{"formula": "trigonal rubidium iron molybdate (RbFeMo2O8)", "sg": "P-3m1, #164", "case": "[1-100] axis strained uniaxially by -1.5%", "xc": "DFT-LDA", "lattice parameter a [angstrom]": 5.453, "c [angstrom]": 7.091, "crystal density [g/cm^3]": 4.150, "nearest-neighbor distance averaged over all atoms [angstrom]": 1.855, "min. O–1NN distance [angstrom]": 1.729, "maximum distance from O to its first-shell neighbors [angstrom]": 1.836, "observed": "unstrained RbFeMo2O8 (P-3m1): a = 5.69, c = 7.48 Å"}